hexagonal terbium indate (P63cm) | BLYP | a-axis length 6.445 Å | c-axis lattice parameter 12.504 Å; vs experimental value: a = 6.319, c = 12.295 Å (hexagonal YMnO3 type)
Cr2AlC MAX phase (P63/mmc) | DFT (PBEsol) | cell volume per atom 10.8 Å³ per atom
Y5Si3 (P63/mcm), on the r2SCAN structure | RPA | ΔHf -0.80 eV per atom
ottemannite ditin trisulfide | rVV10 | ΔHf -0.47 eV per atom; vs experimental value: formation enthalpy = -263.59 kJ/mol (298 K)
Sm2O3 (C2/m) | DFT (PBEsol) | a-axis length 14.116 Å | cell length b 3.597 Å | c-axis lattice parameter 8.801 Å | lattice parameter β 99.86 °; vs experimental value: a = 14.16, b = 3.621, c = 8.84 Å (powder X-ray diffraction, on the paper's own axes)
indium monoiodide (Cmcm) | DFT-LDA | electronic contribution to the dielectric constant 12.3; vs experimental value: electronic permittivity = 7.7
type-I clathrate K4Si23 | r2SCAN meta-GGA | ΔHf -0.03 eV per atom
rock-salt YbS (Fm-3m) | revPBE | ΔHf -2.02 eV per atom; vs experimental value: formation enthalpy = -97.9 kcal/mol, or -2.12 eV/atom (298 K)